rhombohedral Li2O8Pd3Te (R-3m); r2SCAN+rVV10; volume per atom 11.8 Å3/atom
monoclinic AlGa4N6Sc (Cm), -3.6% uniaxial deformation along [001], cell otherwise fixed; r2SCAN (remark: doubtful); elastic strain energy 14.86 meV per atom
rhombohedral Sb2Se2Te (R-3m); GW (G0W0 from PBEsol); calculated energy band gap 0.32 eV
α-quartz O2Si, uniaxially strained by +1% along [1-100]; AM05; volume per atom 13.5 Å3/atom; vs lab value: unstrained O2Si (P3221): volume 12.55 Å³/atom (diffraction)